DFT (PBEsol) predicts that HZO (HfZrO₄) in P4̄m2 (ε_biax = +1.6% in the (110) plane) has a volume of 11.2 Å³/atom.
PET-OMAD-S (machine-learned potential) predicts that Al2 In1 N4 Y1 in P4̄2m (ε_biax = +1% in the (110) plane) has a volume of 13.5 Å³/atom.
DFT (PBE) predicts that Ba2 O6 Sn1 Ti1 in P4/mmm (initial structure: P4/mmm) has a volume of 13.7 Å³/atom.
DFT (PBE) gives niobium pentoxide (Nb₂O₅) in Cmmm a volume of 14.1 Å³/atom. In experiments on Nb2O5 (C2/c), the volume is 11.91 Å³/atom (diffraction).
PET-OMAD-S (machine-learned potential) predicts that HfNbN2 in P-6m2 has a volume of 10.9 Å³/atom.
PET-OMAD-S+D3(BJ) (machine-learned potential) predicts that C1 Ge3 Si3 Sn1 in Cm has a volume of 18.8 Å³/atom.
LAK predicts that B1 Ga2 N4 Sc1 in Pm has a volume of 11.0 Å³/atom.
DFT (PBEsol) gives Ge1 Pt3 Si2 Ti3 in P6̄2m a volume of 14.9 Å³/atom.
rev-vdW-DF2 gives O2 Sn1 Zn1 in P4mm (pressure: 6 GPa) a volume of 14.5 Å³/atom.
MACE-MPA-0 (machine-learned potential) predicts that Ti7Cu3Al4 in P4mm (-3% biaxial strain in the (001) plane) has a volume of 15.1 Å³/atom.
DFT (PBE) gives Cu3 Os1 in P4/mmm a volume of 12.7 Å³/atom.
DFT (r2SCAN) predicts that TiO2(B) in C2/m (-1% uniaxial strain along [010]) has a volume of 11.9 Å³/atom. As measured, unstrained TiO2 (P42/mnm) has a volume of 10.41 Å³/atom (diffraction).
revPBE+D3(BJ) gives fcc silver (ε_[001] = +2%, uniaxial) a volume of 16.7 Å³/atom. In the lab, unstrained Ag (Fm-3m) shows a volume of 17.05 Å³/atom (293 K, diffraction).
DFT (PBEsol) gives Ge3Si in P-6m2 (+2% uniaxial strain along [0001]) a volume of 22.5 Å³/atom.
PET-OMat-S (machine-learned potential) predicts that Al3 Cu2 Ru5 in P2/m (pressure: 15 GPa) has a volume of 12.5 Å³/atom.
PET-OMat-S (machine-learned potential) gives Rh3Co7 in P3m1 a volume of 12.0 Å³/atom.